Calculated properties

SevenNet-l3i5 (machine-learned potential) run on lanthanum scandate (P3m1) finished: V/N = 14.2 A^3/atom; vs experiment: LaScO3 (Pnma): volume 13.31 Å³/atom (diffraction)
SevenNet-0 (machine-learned potential) run on silver selenide (Cmcm), starting from the orthorhombic Pnma phase finished: V/N = 24.2 A^3/atom; vs experiment: Ag2Se (P212121): volume 19.86 Å³/atom (290 K, diffraction)
DFT (r2SCAN) run on LiGaO2 (Pna21) finished: V/N = 10.7 A^3/atom; vs experiment: volume 10.75 Å³/atom (diffraction)
SevenNet-0 (machine-learned potential) run on ZnSiN2 (P3m1), at 3 GPa finished: V/N = 10.7 A^3/atom